First-principles data

Calculations on FeTi2S2Se2 (space group C2/m) with DFT-PBEsol yield a volume of 15.6 Å³ per atom.
With DFT-r2SCAN, we obtain for In2S2Te (space group I41md) a volume of 32.2 Å³ per atom.
Calculations on In3AlP4 (space group R3m) (+1% biaxial strain in the (0001) plane) with PET-OMAD-S (machine-learned potential) yield a volume of 24.4 Å³ per atom.
With PET-OMAD-S (machine-learned potential), we obtain for Ba2ScNbO6 (space group P4/mmm) a volume of 13.8 Å³ per atom.
With DFT-PBEsol, we obtain for BaSrBiCl (space group P4/mmm) a volume of 36.6 Å³ per atom.
With SevenNet-l3i5 (machine-learned potential), we obtain for W2Mo5 (space group C2/m) (-1% axial strain in the [001] direction) a volume of 16.0 Å³ per atom.
With DFT-PBE, we obtain for W2SO9 (space group Cmmm) (pressurized to 6 GPa) a volume of 13.0 Å³ per atom.
With optB88-vdW, we obtain for ZrSSe (space group P3m1) a volume of 24.2 Å³ per atom.
With WC, we obtain for Hf2TiN3 (space group C2/m) (-2% axial strain in the [001] direction) a volume of 10.8 Å³ per atom.
With rigid-ion Morse (force field), we obtain for GeSn3O8 (space group Pmmm) a volume of 11.3 Å³ per atom.
Calculations on CuTaS3 (space group Pnma) (-0.75% axial strain in the [001] direction) with PET-MAD-S 1.6+D3(BJ) (machine-learned potential) yield a volume of 19.3 Å³ per atom. Experiment gives unstrained CuTaS3 (Pnma) a volume of 19.80 Å³/atom (diffraction).
Calculations on ScYO3 (space group P3m1) with DFT (LDA) yield a volume of 11.7 Å³ per atom.
Calculations on In2Ga2SSe3 (space group P3m1) (biaxial ε_∥ = -1%, (0001) plane) with PBE+D4 yield a volume of 25.6 Å³ per atom.
With DFT-PBEsol, we obtain for BaSrRuO4 (space group I4mm) a volume of 14.1 Å³ per atom.
Calculations on Ge5Si3 (space group Cm) (biaxial ε_∥ = -3%, (001) plane) with DFT-PBE yield a volume of 21.5 Å³ per atom.
Calculations on NiFe (space group R-3m) with DFT-PBEsol yield a volume of 10.8 Å³ per atom. In experiments on NiFe (P4/mmm), the volume is 11.49 Å³/atom (diffraction).
With PET-OMat-S (machine-learned potential), we obtain for InBSb2 (space group R3m) a volume of 26.0 Å³ per atom.
Calculations on Cr3P (space group I-4) (biaxial ε_∥ = +1.5%, (001) plane) with DFT-PBE (remark: doubtful) yield a volume of 11.8 Å³ per atom.
With DFT-PBE, we obtain for Ge3Sn3Si2 (space group Cm) (pressurized to 1.5 GPa) a volume of 28.1 Å³ per atom.
Calculations on LiCdIn2 (space group F-43m) with DFT-PBEsol yield a volume of 22.0 Å³ per atom.
With DFT-PBE, we obtain for HfV2O6 (space group C222) (no spin) a volume of 20.6 Å³ per atom.
Calculations on boron nitride (BN) (space group Fmm2) with GFN1-xTB (tight binding) yield a volume of 9.3 Å³ per atom. As measured, BN (F-43m) has a volume of 5.91 Å³/atom (diffraction).
Calculations on HfZr4N5 (space group I4/m) (-0.5% axial strain in the [001] direction) with PET-MAD-S 1.6 (machine-learned potential) yield a volume of 12.0 Å³ per atom.
Calculations on Cs4ZnCl6 (space group Im-3m) (pressurized to 3 GPa) with DFT-PBE yield a volume of 36.3 Å³ per atom.
Calculations on Zn4TeSe3 (space group P-43m) (at 4 GPa) with DFT-PBE yield a volume of 23.5 Å³ per atom.
With DFT-PBE, we obtain for Zr3CN2 (space group P-3m1) (remark: doubtful) a volume of 12.5 Å³ per atom.
Calculations on Cs4Au6S5 (space group P31m) (at 2 GPa) with DFT-PBEsol yield a volume of 28.6 Å³ per atom. Measurements on Cs4Au6S5 (P31m) at ambient pressure find a volume of 32.04 Å³/atom (diffraction).
Calculations on In4GaAl2P7 (space group R3m) (pressurized to 2 GPa) with SCAN yield a volume of 22.7 Å³ per atom.
Calculations on Sn6SiC5 (space group Cm) with DFT-PBEsol yield a volume of 18.1 Å³ per atom.
Calculations on Fe6GaBi (space group P-6m2) with DFT (LDA) yield a volume of 12.4 Å³ per atom.
Calculations on PbSiC2 (space group P3m1) (biaxial ε_∥ = -1%, (0001) plane) with DFT (LDA) yield a volume of 13.1 Å³ per atom.
Calculations on Ga4AsSb3 (space group Cm) (pressurized to 0.5 GPa) with DFT-r2SCAN yield a volume of 27.0 Å³ per atom.